Computed values

hexagonal RuAl₅Cu₂ in P6̄m2
functional: PBEsol
DOS near E_F (about ±0.2 eV): 0.604 states/eV per atom

tetragonal MnAl in P4/mmm
functional: PBEsol+SOC
DOS near E_F (about ±0.2 eV): 0.542 states/eV per atom
maximum spin magnetic moment on a single atom: 2.266 Bohr magnetons
maximum on-site orbital magnetic moment (absolute value): 0.029 Bohr magnetons
measured: MnAl (τ, P4/mmm): ordered moment = 1.94 μB (for Mn)

SnS2 in P63/mmc
functional: LDA
DOS near E_F (about ±0.2 eV): 0.201 states/eV per atom

trigonal Hf₂VS₄Te₂ in P3m1
functional: vdW-DF-C09
DOS near E_F (about ±0.2 eV): 0.387 states/eV per atom
near-E_F spin polarization: 57.14 %
maximum spin magnetic moment on a single atom: 1.349 Bohr magnetons

triclinic Gd₂Co₂B₃C in P1, at a pressure of 3 GPa
functional: PBEsol
DOS near E_F (about ±0.2 eV): 0.612 states/eV per atom
near-E_F spin polarization: -4.77 %
maximum spin magnetic moment on a single atom: 6.932 Bohr magnetons

Ru2N in I41/amd
functional: HSE06
DOS near E_F (about ±0.2 eV): 0.814 states/eV per atom

hexagonal Hf₃Ru₃GeSi₂ in P6̄2m
functional: r2SCAN
DOS near E_F (about ±0.2 eV): 0.405 states/eV per atom

monoclinic TiFe₃PtNi in Pm, at the lattice parameters of MnFe₃PtNi
functional: LAK
remark: doubtful
DOS near E_F (about ±0.2 eV): 0.517 states/eV per atom
near-E_F spin polarization: -44.56 %
maximum spin magnetic moment on a single atom: 2.796 Bohr magnetons

trigonal SrCoGaO₆ in P312, at the lattice parameters of SrIrGaO₆
functional: OFR2
DOS near E_F (about ±0.2 eV): 0.731 states/eV per atom
near-E_F spin polarization: -100 %
maximum spin magnetic moment on a single atom: 1.239 Bohr magnetons

rhombohedral PbSb₃ in R3̄m
functional: HSE06
DOS near E_F (about ±0.2 eV): 0.290 states/eV per atom

cubic RhPt₃ in Pm3̄m, +2.4% biaxial strain in (001), no Poisson relaxation
functional: HISS
DOS near E_F (about ±0.2 eV): 1.250 states/eV per atom
Fermi-surface average of v_F: 3.866 10⁵ m/s
total energy per atom referenced to zero strain: 27.47 meV/atom
mean in-plane stress σ_∥ (positive = tensile): 11.90 GPa

orthorhombic Cr₂Ir in Cmcm
functional: PBEsol
remark: doubtful: the average over energy may be far from the value at the Fermi level itself, and can even change the other way
DOS near E_F (about ±0.2 eV): 1.212 states/eV per atom

cubic Sr₂FeWO₆ in Fm3̄m
functional: LDA+U
DOS near E_F (about ±0.2 eV): 0.173 states/eV per atom
near-E_F spin polarization: -99.99 %
maximum spin magnetic moment on a single atom: 3.992 Bohr magnetons
measured: Sr2FeWO6 (P21/c): ordered moment = 3.86 μB (for Fe, 10 K, neutron powder diffraction)

tetragonal La₂Li₃AlSn₄ in P4̄m2, at the lattice parameters of La₂Ag₃AlSn₄
functional: PBEsol
DOS near E_F (about ±0.2 eV): 0.144 states/eV per atom

Mn₂AlB₂ MAB phase in Cmmm, +2% uniaxial deformation along [001]
functional: rVV10
DOS near E_F (about ±0.2 eV): 0.539 states/eV per atom
near-E_F spin polarization: 44.90 %
maximum spin magnetic moment on a single atom: 0.443 Bohr magnetons
measured: unstrained Mn2AlB2 (Cmmm): ordered moment = 0.71 μB (for Mn, 1.6 K, neutron powder diffraction)

BaSrNb2O6 in Fm-3m
functional: r2SCAN
DOS near E_F (about ±0.2 eV): 0.245 states/eV per atom

trigonal Ni₃Sn₄ in P3̄m1
functional: PBEsol
remark: doubtful: the average over energy may be far from the value at the Fermi level itself, and can even change the other way
DOS near E_F (about ±0.2 eV): 0.474 states/eV per atom

orthorhombic TaMoTe₄ in Amm2
functional: LDA
DOS near E_F (about ±0.2 eV): 0.606 states/eV per atom

tetragonal MnFe₆Co in P4/mmm
functional: PBEsol
DOS near E_F (about ±0.2 eV): 1.010 states/eV per atom
near-E_F spin polarization: 33.25 %
maximum spin magnetic moment on a single atom: 2.266 Bohr magnetons

tetragonal VAl₂ in I4/mmm
functional: WC
remark: not the ground state
DOS near E_F (about ±0.2 eV): 0.933 states/eV per atom
Fermi-surface average of v_F: 2.748 10⁵ m/s
near-E_F spin polarization: 23.12 %
maximum spin magnetic moment on a single atom: 0.515 Bohr magnetons

rhombohedral Ag₂CuAl₄ in R3m
functional: TASK
remark: doubtful
DOS near E_F (about ±0.2 eV): 0.240 states/eV per atom

trigonal NbSnPtS₆ in P3m1, sheared by +3.38% between the [11̄00] and [112̄0] axes
functional: LDA
DOS near E_F (about ±0.2 eV): 0.269 states/eV per atom

hexagonal TiPdNiAl in P6̄m2, (101̄0) plane strained biaxially by -1%
functional: r2SCAN
remark: doubtful: the differences between the cells may be largely numerical noise or rounding
DOS near E_F (about ±0.2 eV): 0.675 states/eV per atom

CaLaY2Te4 in P2/m, +1.6% uniaxial strain along [001], other dimensions held
functional: PBEsol
DOS near E_F (about ±0.2 eV): 0.534 states/eV per atom
total energy per atom referenced to zero strain: 2.202 meV/atom
uniaxial stress (+ tensile, − compressive): 1.436 GPa